PbSn (Pm-3m) / PBE / density of states within about 0.2 eV of the Fermi level 0.638 states/eV per atom / mean Fermi velocity 12.18 10⁵ m/s / energy relative to the I-4m2 structure -32.85 meV/atom
Co1 Mn1 Ni3 Pd3 (P-4m2), biaxially strained by +3% in the (100) plane, cell otherwise fixed / PW91 / net magnetic moment 1.08 μB per atom
Be1 Cd5 S3 Se3 (P3m1) / MACE-MPA-0 (machine-learned potential) / lowest optical phonon at the zone centre (negative if imaginary) 21.65 cm⁻¹
Fe3 Ge2 Mo3 (Pmmm), uniaxially strained by -1.5% along [100] / PBE / net magnetic moment 0.74 μB per atom
S3 Se1 W1 Zr1 (P3m1), at p = 4 GPa / PBEsol / density of states within about 0.2 eV of the Fermi level 0.281 states/eV per atom
Ge2 Nb3 Ta3 (R32), uniaxially strained by +1.5% along [0001] / PBE / computed band gap 0.00 eV
Mg2C (Fm-3m), -3.6% uniaxial strain along [001] / r2SCAN+D4 / mean electron effective mass 0.27 electron masses
Ba2 O9 Sr1 Ti3 (Pmm2) / HSE06 / computed smallest direct gap 3.873 eV
C4 Co1 Sc3 (Immm), uniaxially strained by -1% along [100] / PET-OMat-S (machine-learned potential) / volume 11.1 Å³ per atom [measured: unstrained C4 Co1 Sc3 (Immm): volume = 11.11 Å³/atom (293 K, diffraction)]
hexagonal zinc sulfide / PET-MAD-S 1.6 (machine-learned potential) / shear modulus (Hill average) 33.11 GPa / Young's modulus (Hill average) 86.65 GPa / elastic constant C11 122.0 GPa / elastic constant C12 56.35 GPa / elastic constant C13 45.04 GPa / elastic constant C33 142.5 GPa [measured: shear modulus = 33.3 GPa (single crystal), Young's modulus = 87.3 GPa (single crystal), C11 = 122 GPa (single crystal, ultrasonic), C12 = 60 GPa (wurtzite (2H), single crystal, 298 K), C13 = 45 GPa (single crystal, ultrasonic), C33 = 140 GPa (single crystal, ultrasonic)]
Cr2 Sb1 Te1 (P-6m2), +2.4% (0001) biaxial strain / PBEsol / density of states within about 0.2 eV of the Fermi level 0.571 states/eV per atom / mean Fermi velocity 4.202 10⁵ m/s / spin polarisation near the Fermi level 30.61 % / largest spin moment on one atom 2.991 μB / energy relative to the unstrained cell 10.53 meV/atom / mean in-plane stress, positive in tension 3.456 GPa
Nb1 Ru4 Ta2 Ti1 (Cmmm), at p = 16 GPa / PBE / volume 14.7 Å³ per atom
InGe2TaTe8 (Cm) / PBE+D3(BJ) / density of states within about 0.4 eV of the Fermi level 0.330 states/eV per atom
Hf2NbVSi4 (Pmmm) / PET-OMAD-S (machine-learned potential) / formation energy -0.42 eV per atom
Cr1 Mo3 N2 (C2/m) / PBE / formation energy -0.28 eV per atom
Fe3 Ge2 (P-6m2) / PBEsol / net magnetic moment 1.06 μB per atom [measured: Fe1.5Ge (alloy, Ni2In type, P63/mmc): saturation moment per atom = 0.84 μB]
Hf8 N5 (P-4m2), uniaxially strained by +3.6% along [001] / r2SCAN (remark: doubtful) / energy relative to the unstrained cell 15.62 meV/atom
Ca1 Os1 S3 (I4/mcm) / PBE / density of states within about 0.2 eV of the Fermi level 0.475 states/eV per atom
Ti3VSi2Ge2 (Pmmm) / r2SCAN / volume 14.8 Å³ per atom
Ga2AsBi (P-4m2) / PBE / lowest optical phonon at the zone centre (negative if imaginary) 48.89 cm⁻¹
V1 W1 (Cmmm), +1% (001) biaxial strain / revPBE / density of states at the Fermi level 0.988 states/eV per atom / mean Fermi velocity 4.586 10⁵ m/s / energy relative to the unstrained cell 3.170 meV/atom / mean in-plane stress, positive in tension 3.489 GPa
Ga2AlN3 (P63mc), -2% biaxial strain in the (10-10) plane / MACE-MPA-0 (machine-learned potential) / energy relative to the unstrained cell 10.17 meV/atom / mean in-plane stress, positive in tension -7.297 GPa
M-yttrium tantalate (C2/c) / PBEsol / computed smallest direct gap 4.080 eV [measured: band gap = 5.0 eV (transmittance)]
PtCo2Ni (P3m1), -1.6% uniaxial strain along [1-100] / PBE / net magnetic moment 1.10 μB per atom
Na4Fe3ZnAs4 (Pmm2) / PBE / longest distance from Fe to its first shell of neighbours 2.889 Å
Al1 Ga1 In1 Sb3 (P3m1) / PBEsol / lattice constant a 4.426 Å / lattice constant c 10.87 Å / density 5.194 g/cm³ / mean distance to the nearest neighbour 2.681 Å / shortest distance from Sb to its first shell of neighbours 2.657 Å / longest distance from Sb to its first shell of neighbours 2.810 Å
marcasite iron disulfide (Pnnm), -1.5% (001) biaxial strain / PBE / lattice constant a 4.369 Å / lattice constant b 5.330 Å / lattice constant c 3.417 Å / density 5.008 g/cm³ / mean distance to the nearest neighbour 2.198 Å / shortest distance from S to its first shell of neighbours 2.198 Å [measured: FeS2 (marcasite, Pnnm): a = 4.447, b = 5.429, c = 3.385 Å (single crystal, 160 K, Pnnm setting, single-crystal X-ray diffraction, on the paper's own axes); unstrained FeS2 (marcasite, Pnnm): density = 4.92 g/cm³ (specific gravity)]
B33 CuZr / EAM (force field) (remark: doubtful: it relaxed to a cell whose proportions differ from the given one's by over 8%) / volume 18.2 Å³ per atom
O9 Pb1 Sr2 Ti3 (P4/mmm) / r2SCAN / mean electron effective mass 0.66 electron masses
gamma-copper(I) bromide / GFN1-xTB (tight binding) / energy relative to the Pa-3 structure -76.42 meV/atom
Al2 N6 Sc3 Y1 (C2), +2% (001) biaxial strain / PBE / volume 11.5 Å³ per atom
lead scandium niobate (Pb2ScNbO6) (Pmm2) / r2SCAN+rVV10 (remark: doubtful) / hole mass (harmonic mean over directions) 0.577 m_e